First-principles data

Y2GaS (space group Cmcm, no. 63), temperature: 300 by DFT-PBEsol (remark: without scattering by electrons; metallic, and in good metals electrons carry most of the heat; the lattice part leaves out scattering by electrons, so may be too high) → lattice thermal conductivity in its best direction at 300 K by the Boltzmann equation in PBEsol 15.08 W/(m K), mean lattice thermal conductivity with one isotope of each element at 300 K by the Boltzmann equation in PBEsol 11.16 W/(m K), lattice thermal conductivity along a at 300 K by the Boltzmann equation in PBEsol 12.21 W/(m K), lattice thermal conductivity along b at 300 K by the Boltzmann equation in PBEsol 5.82 W/(m K), lattice thermal conductivity along c at 300 K by the Boltzmann equation in PBEsol 15.08 W/(m K)
Zn3BeS4 (space group R3m, no. 160), temperature: 300 by DFT-PBEsol → lattice thermal conductivity in its best direction at 300 K by the Boltzmann equation in PBEsol 22.38 W/(m K), mean lattice thermal conductivity with one isotope of each element at 300 K by the Boltzmann equation in PBEsol 22.88 W/(m K), share of the heat-carrying phonons' scattering that is by four-phonon collisions at 300 K by the Boltzmann equation in PBEsol 13.9 %, free path beyond which half of the heat is carried at 300 K by the Boltzmann equation in PBEsol 204.8 nm, lattice thermal conductivity along a at 300 K by the Boltzmann equation in PBEsol 22.38 W/(m K), lattice thermal conductivity along b at 300 K by the Boltzmann equation in PBEsol 22.38 W/(m K)
MgGa2Te2Se2 (space group C2, no. 5), temperature: 300 by DFT-PBEsol → lattice thermal conductivity in its best direction at 300 K by the Boltzmann equation in PBEsol 4.00 W/(m K), mean lattice thermal conductivity with one isotope of each element at 300 K by the Boltzmann equation in PBEsol 3.64 W/(m K), share of the heat-carrying phonons' scattering that is by four-phonon collisions at 300 K by the Boltzmann equation in PBEsol 9.0 %, free path beyond which half of the heat is carried at 300 K by the Boltzmann equation in PBEsol 53.3 nm, lattice thermal conductivity along a at 300 K by the Boltzmann equation in PBEsol 3.55 W/(m K), lattice thermal conductivity along b at 300 K by the Boltzmann equation in PBEsol 4.00 W/(m K)
hexagonal BaAl2O4 (space group P63, no. 173), temperature: 300 by DFT-PBEsol → lattice thermal conductivity in its best direction at 300 K by the Boltzmann equation in PBEsol 2.04 W/(m K), mean lattice thermal conductivity with one isotope of each element at 300 K by the Boltzmann equation in PBEsol 1.36 W/(m K), share of the heat-carrying phonons' scattering that is by four-phonon collisions at 300 K by the Boltzmann equation in PBEsol 16.5 %, free path beyond which half of the heat is carried at 300 K by the Boltzmann equation in PBEsol 1.1 nm, lattice thermal conductivity along a at 300 K by the Boltzmann equation in PBEsol 1.02 W/(m K), lattice thermal conductivity along b at 300 K by the Boltzmann equation in PBEsol 1.02 W/(m K)
Zr3AuS (space group Cmcm, no. 63), temperature: 300 by DFT-PBEsol (remark: without scattering by electrons; metallic, and in good metals electrons carry most of the heat; the lattice part leaves out scattering by electrons, so may be too high) → lattice thermal conductivity in its best direction at 300 K by the Boltzmann equation in PBEsol 5.11 W/(m K), mean lattice thermal conductivity with one isotope of each element at 300 K by the Boltzmann equation in PBEsol 4.05 W/(m K), lattice thermal conductivity along a at 300 K by the Boltzmann equation in PBEsol 3.95 W/(m K), lattice thermal conductivity along b at 300 K by the Boltzmann equation in PBEsol 2.43 W/(m K), lattice thermal conductivity along c at 300 K by the Boltzmann equation in PBEsol 5.11 W/(m K)
PbFCl-type ZrOS, temperature: 300, grain: 20 by DFT-PBEsol → lattice thermal conductivity in its best direction at 300 K by the Boltzmann equation in PBEsol 21.45 W/(m K), mean lattice thermal conductivity with one isotope of each element at 300 K by the Boltzmann equation in PBEsol 19.54 W/(m K), share of the heat-carrying phonons' scattering that is by four-phonon collisions at 300 K by the Boltzmann equation in PBEsol 3.7 %, free path beyond which half of the heat is carried at 300 K by the Boltzmann equation in PBEsol 22.8 nm, lattice thermal conductivity along a at 300 K by the Boltzmann equation in PBEsol 21.45 W/(m K), lattice thermal conductivity along b at 300 K by the Boltzmann equation in PBEsol 21.45 W/(m K)
ordered Mg0.5Zn0.5O (space group P3m1, no. 156), temperature: 300 by DFT-PBEsol → lattice thermal conductivity in its best direction at 300 K by the Boltzmann equation in PBEsol 46.65 W/(m K), mean lattice thermal conductivity with one isotope of each element at 300 K by the Boltzmann equation in PBEsol 45.42 W/(m K), share of the heat-carrying phonons' scattering that is by four-phonon collisions at 300 K by the Boltzmann equation in PBEsol 7.7 %, free path beyond which half of the heat is carried at 300 K by the Boltzmann equation in PBEsol 73.7 nm, lattice thermal conductivity along a at 300 K by the Boltzmann equation in PBEsol 46.65 W/(m K), lattice thermal conductivity along b at 300 K by the Boltzmann equation in PBEsol 46.65 W/(m K)
cubic antiperovskite Sr3BiN, temperature: 300 by DFT-PBEsol → lattice thermal conductivity in its best direction at 300 K by the Boltzmann equation in PBEsol 2.92 W/(m K), mean lattice thermal conductivity with one isotope of each element at 300 K by the Boltzmann equation in PBEsol 2.93 W/(m K), share of the heat-carrying phonons' scattering that is by four-phonon collisions at 300 K by the Boltzmann equation in PBEsol 15.0 %, free path beyond which half of the heat is carried at 300 K by the Boltzmann equation in PBEsol 6.9 nm, lattice thermal conductivity along a at 300 K by the Boltzmann equation in PBEsol 2.92 W/(m K), lattice thermal conductivity along b at 300 K by the Boltzmann equation in PBEsol 2.92 W/(m K)
NaLa4S5 (space group I4/m), temperature: 300 by DFT-PBEsol (remark: without scattering by electrons; metallic, and in good metals electrons carry most of the heat; the lattice part leaves out scattering by electrons, so may be too high) → lattice thermal conductivity in its best direction at 300 K by the Boltzmann equation in PBEsol 22.73 W/(m K), mean lattice thermal conductivity with one isotope of each element at 300 K by the Boltzmann equation in PBEsol 16.58 W/(m K), lattice thermal conductivity along a at 300 K by the Boltzmann equation in PBEsol 13.45 W/(m K), lattice thermal conductivity along b at 300 K by the Boltzmann equation in PBEsol 13.45 W/(m K), lattice thermal conductivity along c at 300 K by the Boltzmann equation in PBEsol 22.73 W/(m K)
ordered CuIn0.5Al0.5Te2 (space group I-4, no. 82), temperature: 300 by DFT-PBEsol → lattice thermal conductivity in its best direction at 300 K by the Boltzmann equation in PBEsol 8.75 W/(m K), mean lattice thermal conductivity with one isotope of each element at 300 K by the Boltzmann equation in PBEsol 8.58 W/(m K), share of the heat-carrying phonons' scattering that is by four-phonon collisions at 300 K by the Boltzmann equation in PBEsol 18.4 %, free path beyond which half of the heat is carried at 300 K by the Boltzmann equation in PBEsol 190.6 nm, lattice thermal conductivity along a at 300 K by the Boltzmann equation in PBEsol 8.75 W/(m K), lattice thermal conductivity along b at 300 K by the Boltzmann equation in PBEsol 8.75 W/(m K)
Cd3BeS4 (space group I-42m, no. 121), temperature: 300 by DFT-PBEsol → lattice thermal conductivity in its best direction at 300 K by the Boltzmann equation in PBEsol 7.17 W/(m K), mean lattice thermal conductivity with one isotope of each element at 300 K by the Boltzmann equation in PBEsol 7.09 W/(m K), share of the heat-carrying phonons' scattering that is by four-phonon collisions at 300 K by the Boltzmann equation in PBEsol 15.5 %, free path beyond which half of the heat is carried at 300 K by the Boltzmann equation in PBEsol 163.2 nm, lattice thermal conductivity along a at 300 K by the Boltzmann equation in PBEsol 7.17 W/(m K), lattice thermal conductivity along b at 300 K by the Boltzmann equation in PBEsol 7.17 W/(m K)
Ca2ZnSe2S (space group Cmc21, no. 36), temperature: 300 by DFT-PBEsol → lattice thermal conductivity in its best direction at 300 K by the Boltzmann equation in PBEsol 2.63 W/(m K), mean lattice thermal conductivity with one isotope of each element at 300 K by the Boltzmann equation in PBEsol 2.21 W/(m K), share of the heat-carrying phonons' scattering that is by four-phonon collisions at 300 K by the Boltzmann equation in PBEsol 12.1 %, free path beyond which half of the heat is carried at 300 K by the Boltzmann equation in PBEsol 22.3 nm, lattice thermal conductivity along a at 300 K by the Boltzmann equation in PBEsol 1.73 W/(m K), lattice thermal conductivity along b at 300 K by the Boltzmann equation in PBEsol 2.22 W/(m K)
LuAuS2 (space group P63/mmc, no. 194), temperature: 300 by DFT-PBEsol → lattice thermal conductivity in its best direction at 300 K by the Boltzmann equation in PBEsol 2.41 W/(m K), mean lattice thermal conductivity with one isotope of each element at 300 K by the Boltzmann equation in PBEsol 2.13 W/(m K), share of the heat-carrying phonons' scattering that is by four-phonon collisions at 300 K by the Boltzmann equation in PBEsol 18.2 %, free path beyond which half of the heat is carried at 300 K by the Boltzmann equation in PBEsol 7.2 nm, lattice thermal conductivity along a at 300 K by the Boltzmann equation in PBEsol 1.97 W/(m K), lattice thermal conductivity along b at 300 K by the Boltzmann equation in PBEsol 1.97 W/(m K)
Hf2InN (space group P63/mmc, no. 194), temperature: 300 by DFT-PBEsol (remark: without scattering by electrons; metallic, and in good metals electrons carry most of the heat; the lattice part leaves out scattering by electrons, so may be too high) → lattice thermal conductivity in its best direction at 300 K by the Boltzmann equation in PBEsol 25.07 W/(m K), mean lattice thermal conductivity with one isotope of each element at 300 K by the Boltzmann equation in PBEsol 21.55 W/(m K), lattice thermal conductivity along a at 300 K by the Boltzmann equation in PBEsol 25.07 W/(m K), lattice thermal conductivity along b at 300 K by the Boltzmann equation in PBEsol 25.07 W/(m K), lattice thermal conductivity along c at 300 K by the Boltzmann equation in PBEsol 10.97 W/(m K)
CuIn5Se4S4 (space group P-42m, no. 111), temperature: 300 by DFT-PBEsol → lattice thermal conductivity in its best direction at 300 K by the Boltzmann equation in PBEsol 3.62 W/(m K), mean lattice thermal conductivity with one isotope of each element at 300 K by the Boltzmann equation in PBEsol 3.40 W/(m K), share of the heat-carrying phonons' scattering that is by four-phonon collisions at 300 K by the Boltzmann equation in PBEsol 19.4 %, free path beyond which half of the heat is carried at 300 K by the Boltzmann equation in PBEsol 55.1 nm, lattice thermal conductivity along a at 300 K by the Boltzmann equation in PBEsol 3.62 W/(m K), lattice thermal conductivity along b at 300 K by the Boltzmann equation in PBEsol 3.62 W/(m K)
ZnBe2Te3 (space group Cc, no. 9), temperature: 300 by DFT-PBEsol → lattice thermal conductivity in its best direction at 300 K by the Boltzmann equation in PBEsol 19.81 W/(m K), mean lattice thermal conductivity with one isotope of each element at 300 K by the Boltzmann equation in PBEsol 19.74 W/(m K), share of the heat-carrying phonons' scattering that is by four-phonon collisions at 300 K by the Boltzmann equation in PBEsol 9.0 %, free path beyond which half of the heat is carried at 300 K by the Boltzmann equation in PBEsol 295.7 nm, lattice thermal conductivity along a at 300 K by the Boltzmann equation in PBEsol 19.05 W/(m K), lattice thermal conductivity along b at 300 K by the Boltzmann equation in PBEsol 16.88 W/(m K)
KNiIO6 (space group P312, no. 149), temperature: 300, grain: 50 by DFT-PBEsol → lattice thermal conductivity in its best direction at 300 K by the Boltzmann equation in PBEsol 10.59 W/(m K), mean lattice thermal conductivity with one isotope of each element at 300 K by the Boltzmann equation in PBEsol 7.55 W/(m K), share of the heat-carrying phonons' scattering that is by four-phonon collisions at 300 K by the Boltzmann equation in PBEsol 12.6 %, free path beyond which half of the heat is carried at 300 K by the Boltzmann equation in PBEsol 23.1 nm, lattice thermal conductivity along a at 300 K by the Boltzmann equation in PBEsol 10.59 W/(m K), lattice thermal conductivity along b at 300 K by the Boltzmann equation in PBEsol 10.59 W/(m K)
Ag2CdGeTe4 (space group I-4, no. 82), temperature: 300 by DFT-PBEsol (remark: without scattering by electrons) → lattice thermal conductivity in its best direction at 300 K by the Boltzmann equation in PBEsol 1.41 W/(m K), mean lattice thermal conductivity with one isotope of each element at 300 K by the Boltzmann equation in PBEsol 1.40 W/(m K), lattice thermal conductivity along a at 300 K by the Boltzmann equation in PBEsol 1.39 W/(m K), lattice thermal conductivity along b at 300 K by the Boltzmann equation in PBEsol 1.39 W/(m K), lattice thermal conductivity along c at 300 K by the Boltzmann equation in PBEsol 1.41 W/(m K)
CoGa2O4 (space group Fd-3m, no. 227), temperature: 300 by DFT-PBEsol (remark: without scattering by spins) → lattice thermal conductivity in its best direction at 300 K by the Boltzmann equation in PBEsol 20.90 W/(m K), mean lattice thermal conductivity with one isotope of each element at 300 K by the Boltzmann equation in PBEsol 21.01 W/(m K), lattice thermal conductivity along a at 300 K by the Boltzmann equation in PBEsol 20.90 W/(m K), lattice thermal conductivity along b at 300 K by the Boltzmann equation in PBEsol 20.90 W/(m K), lattice thermal conductivity along c at 300 K by the Boltzmann equation in PBEsol 20.90 W/(m K); vs experiment: thermal conductivity = 13.4 W/(m K) (spinel, single crystal, 298 K)
CaMg2Bi2 (space group P-3m1, no. 164), temperature: 300 by DFT-PBEsol → lattice thermal conductivity in its best direction at 300 K by the Boltzmann equation in PBEsol 4.15 W/(m K), mean lattice thermal conductivity with one isotope of each element at 300 K by the Boltzmann equation in PBEsol 3.95 W/(m K), share of the heat-carrying phonons' scattering that is by four-phonon collisions at 300 K by the Boltzmann equation in PBEsol 14.3 %, free path beyond which half of the heat is carried at 300 K by the Boltzmann equation in PBEsol 39.2 nm, lattice thermal conductivity along a at 300 K by the Boltzmann equation in PBEsol 3.81 W/(m K), lattice thermal conductivity along b at 300 K by the Boltzmann equation in PBEsol 3.81 W/(m K); vs experiment: thermal conductivity = 2.91 W/(m K) (polycrystal, 295 K, less the electrons' part, measured total less Wiedemann-Franz electronic part)
Ag2BeSiTe4 (space group I-4), temperature: 300 by DFT-PBEsol → lattice thermal conductivity in its best direction at 300 K by the Boltzmann equation in PBEsol 2.32 W/(m K), mean lattice thermal conductivity with one isotope of each element at 300 K by the Boltzmann equation in PBEsol 2.20 W/(m K), share of the heat-carrying phonons' scattering that is by four-phonon collisions at 300 K by the Boltzmann equation in PBEsol 21.2 %, free path beyond which half of the heat is carried at 300 K by the Boltzmann equation in PBEsol 61.1 nm, lattice thermal conductivity along a at 300 K by the Boltzmann equation in PBEsol 2.32 W/(m K), lattice thermal conductivity along b at 300 K by the Boltzmann equation in PBEsol 2.32 W/(m K)
ordered Ga0.5Al0.5Sb (space group R3m, no. 160), temperature: 300 by DFT-PBEsol → lattice thermal conductivity in its best direction at 300 K by the Boltzmann equation in PBEsol 32.15 W/(m K), mean lattice thermal conductivity with one isotope of each element at 300 K by the Boltzmann equation in PBEsol 31.90 W/(m K), share of the heat-carrying phonons' scattering that is by four-phonon collisions at 300 K by the Boltzmann equation in PBEsol 24.3 %, free path beyond which half of the heat is carried at 300 K by the Boltzmann equation in PBEsol 745.6 nm, lattice thermal conductivity along a at 300 K by the Boltzmann equation in PBEsol 32.15 W/(m K), lattice thermal conductivity along b at 300 K by the Boltzmann equation in PBEsol 32.15 W/(m K)
BaMg2P2 (space group P-3m1), temperature: 300 by DFT-PBEsol → lattice thermal conductivity in its best direction at 300 K by the Boltzmann equation in PBEsol 6.21 W/(m K), mean lattice thermal conductivity with one isotope of each element at 300 K by the Boltzmann equation in PBEsol 5.83 W/(m K), share of the heat-carrying phonons' scattering that is by four-phonon collisions at 300 K by the Boltzmann equation in PBEsol 4.4 %, free path beyond which half of the heat is carried at 300 K by the Boltzmann equation in PBEsol 50.8 nm, lattice thermal conductivity along a at 300 K by the Boltzmann equation in PBEsol 6.21 W/(m K), lattice thermal conductivity along b at 300 K by the Boltzmann equation in PBEsol 6.21 W/(m K)
CdBeTe2 (space group I-42d, no. 122), temperature: 300 by DFT-PBEsol → lattice thermal conductivity in its best direction at 300 K by the Boltzmann equation in PBEsol 7.18 W/(m K), mean lattice thermal conductivity with one isotope of each element at 300 K by the Boltzmann equation in PBEsol 6.99 W/(m K), share of the heat-carrying phonons' scattering that is by four-phonon collisions at 300 K by the Boltzmann equation in PBEsol 14.8 %, free path beyond which half of the heat is carried at 300 K by the Boltzmann equation in PBEsol 178.5 nm, lattice thermal conductivity along a at 300 K by the Boltzmann equation in PBEsol 7.18 W/(m K), lattice thermal conductivity along b at 300 K by the Boltzmann equation in PBEsol 7.18 W/(m K)
cubic GaP, temperature: 300 by DFT-PBEsol → lattice thermal conductivity in its best direction at 300 K by the Boltzmann equation in PBEsol 101.25 W/(m K), mean lattice thermal conductivity with one isotope of each element at 300 K by the Boltzmann equation in PBEsol 112.59 W/(m K), share of the heat-carrying phonons' scattering that is by four-phonon collisions at 300 K by the Boltzmann equation in PBEsol 20.1 %, free path beyond which half of the heat is carried at 300 K by the Boltzmann equation in PBEsol 776.1 nm, lattice thermal conductivity along a at 300 K by the Boltzmann equation in PBEsol 101.25 W/(m K), lattice thermal conductivity along b at 300 K by the Boltzmann equation in PBEsol 101.25 W/(m K); vs experiment: thermal conductivity = 77 W/(m K) (zincblende, 298 K)
LaY3S6 (space group P21/m, no. 11), temperature: 300 by DFT-PBEsol → lattice thermal conductivity in its best direction at 300 K by the Boltzmann equation in PBEsol 4.84 W/(m K), mean lattice thermal conductivity with one isotope of each element at 300 K by the Boltzmann equation in PBEsol 3.67 W/(m K), share of the heat-carrying phonons' scattering that is by four-phonon collisions at 300 K by the Boltzmann equation in PBEsol 3.9 %, free path beyond which half of the heat is carried at 300 K by the Boltzmann equation in PBEsol 39.0 nm, lattice thermal conductivity along a at 300 K by the Boltzmann equation in PBEsol 2.72 W/(m K), lattice thermal conductivity along b at 300 K by the Boltzmann equation in PBEsol 4.84 W/(m K)
Hg3BeS4 (space group I-42m), temperature: 300 by DFT-PBEsol → lattice thermal conductivity in its best direction at 300 K by the Boltzmann equation in PBEsol 1.06 W/(m K), mean lattice thermal conductivity with one isotope of each element at 300 K by the Boltzmann equation in PBEsol 0.99 W/(m K), share of the heat-carrying phonons' scattering that is by four-phonon collisions at 300 K by the Boltzmann equation in PBEsol 34.0 %, free path beyond which half of the heat is carried at 300 K by the Boltzmann equation in PBEsol 42.1 nm, lattice thermal conductivity along a at 300 K by the Boltzmann equation in PBEsol 1.06 W/(m K), lattice thermal conductivity along b at 300 K by the Boltzmann equation in PBEsol 1.06 W/(m K)
ordered Ga0.75Al0.25N (space group Pm, no. 6), temperature: 300 by DFT-PBEsol → lattice thermal conductivity in its best direction at 300 K by the Boltzmann equation in PBEsol 159.47 W/(m K), mean lattice thermal conductivity with one isotope of each element at 300 K by the Boltzmann equation in PBEsol 146.64 W/(m K), share of the heat-carrying phonons' scattering that is by four-phonon collisions at 300 K by the Boltzmann equation in PBEsol 3.4 %, free path beyond which half of the heat is carried at 300 K by the Boltzmann equation in PBEsol 562.0 nm, lattice thermal conductivity along a at 300 K by the Boltzmann equation in PBEsol 122.23 W/(m K), lattice thermal conductivity along b at 300 K by the Boltzmann equation in PBEsol 159.47 W/(m K)
HgSnAs2 (space group I-42d, no. 122), temperature: 300 by DFT-PBEsol (remark: without scattering by electrons) → lattice thermal conductivity in its best direction at 300 K by the Boltzmann equation in PBEsol 1.39 W/(m K), mean lattice thermal conductivity with one isotope of each element at 300 K by the Boltzmann equation in PBEsol 1.38 W/(m K), lattice thermal conductivity along a at 300 K by the Boltzmann equation in PBEsol 1.37 W/(m K), lattice thermal conductivity along b at 300 K by the Boltzmann equation in PBEsol 1.37 W/(m K), lattice thermal conductivity along c at 300 K by the Boltzmann equation in PBEsol 1.39 W/(m K)
BaGa2SiS6 (space group P1), temperature: 300, grain: 20 by DFT-PBEsol → lattice thermal conductivity in its best direction at 300 K by the Boltzmann equation in PBEsol 1.11 W/(m K), mean lattice thermal conductivity with one isotope of each element at 300 K by the Boltzmann equation in PBEsol 1.02 W/(m K), share of the heat-carrying phonons' scattering that is by four-phonon collisions at 300 K by the Boltzmann equation in PBEsol 13.6 %, free path beyond which half of the heat is carried at 300 K by the Boltzmann equation in PBEsol 17.7 nm, lattice thermal conductivity along a at 300 K by the Boltzmann equation in PBEsol 0.93 W/(m K), lattice thermal conductivity along b at 300 K by the Boltzmann equation in PBEsol 1.06 W/(m K)
Li2CaGeO4 (space group I-42m, no. 121), temperature: 300, grain: 20 by DFT-PBEsol → lattice thermal conductivity in its best direction at 300 K by the Boltzmann equation in PBEsol 7.65 W/(m K), mean lattice thermal conductivity with one isotope of each element at 300 K by the Boltzmann equation in PBEsol 6.83 W/(m K), share of the heat-carrying phonons' scattering that is by four-phonon collisions at 300 K by the Boltzmann equation in PBEsol 14.5 %, free path beyond which half of the heat is carried at 300 K by the Boltzmann equation in PBEsol 20.2 nm, lattice thermal conductivity along a at 300 K by the Boltzmann equation in PBEsol 7.65 W/(m K), lattice thermal conductivity along b at 300 K by the Boltzmann equation in PBEsol 7.65 W/(m K)
alpha-Si3N4 (space group P31c, no. 159), temperature: 300 by DFT-PBEsol → lattice thermal conductivity in its best direction at 300 K by the Boltzmann equation in PBEsol 142.81 W/(m K), mean lattice thermal conductivity with one isotope of each element at 300 K by the Boltzmann equation in PBEsol 122.40 W/(m K), share of the heat-carrying phonons' scattering that is by four-phonon collisions at 300 K by the Boltzmann equation in PBEsol 1.8 %, free path beyond which half of the heat is carried at 300 K by the Boltzmann equation in PBEsol 535.2 nm, lattice thermal conductivity along a at 300 K by the Boltzmann equation in PBEsol 108.28 W/(m K), lattice thermal conductivity along b at 300 K by the Boltzmann equation in PBEsol 108.28 W/(m K); vs experiment: thermal conductivity = 59 W/(m K) (300 K)